DFT-HSE06 run on Ru2 Sn1 Y3 in P4/mmm (remark: without LO-TO splitting) finished: ω_max(Γ) = 225 cm^-1
DFT-HSE06 run on Ga1 O6 Y3 in Cmc21, -1% biaxial strain in the (001) plane finished: calculated minimum direct band gap = 5.735 eV, strain-induced change in total energy = 2.583 meV/atom, direction-averaged in-plane stress σ_ip (positive for tension) = -2.967 GPa [observed: unstrained Ga1 O6 Y3 (Cmc21): band gap = 5.49 eV (powder, UV-visible absorption)]
DFT-PBEsol run on Mo4 Ta1 W5 in P4/mmm, +3% biaxial strain in the (001) plane, other dimensions held finished: strain-induced change in total energy = 55.26 meV/atom, direction-averaged in-plane stress σ_ip (positive for tension) = 17.82 GPa
PBE0 run on Hg5 S1 Te5 Zn1 in P3m1 finished: calculated energy band gap = 0.56 eV
DFT-r2SCAN run on ScMnGe in P-62m finished: polycrystalline transverse sound velocity = 3.431 km/s, elastic-constant Debye temperature T_D = 434.7 K
MACE-MPA-0 (machine-learned potential) run on Ag2 Bi1 Ga1 Ge1 O6 in C2 finished: E_f = -1.22 eV per atom
r²SCAN-L run on Cu5 In1 Zn4 in P4/mmm, -0.8% uniaxial strain along [110] finished: density of states within about 0.2 eV of the Fermi energy = 0.226 states/eV per atom
HISS run on Fe3 Ni2 Pt1 in P3m1 finished: total magnetic moment per atom = 1.84 Bohr magnetons per atom
DFT-PBEsol run on VRhCoPt in Pmmm (remark: without LO-TO splitting) finished: ω_max(Γ) = 241 cm^-1
PBEsol+DMFT run on Co1 Ni3 O8 Sr1 in R-3m finished: largest persistent d-electron local moment in the paramagnet = 0.354 μB, largest equal-time local magnetic moment of any d shell = 1.241 μB, quasiparticle mass renormalization = 1.510
PET-OMat-S (machine-learned potential) run on cubic BaTiO3 in Pm-3m finished: volume per atom = 13.1 Å³/atom [observed: volume = 12.86 Å³/atom (diffraction)]
MACE-MPA-0 (machine-learned potential) run on Co1 Ir1 Ni1 Si6 in P3m1 (remark: without LO-TO splitting) finished: ω_max(Γ) = 360 cm^-1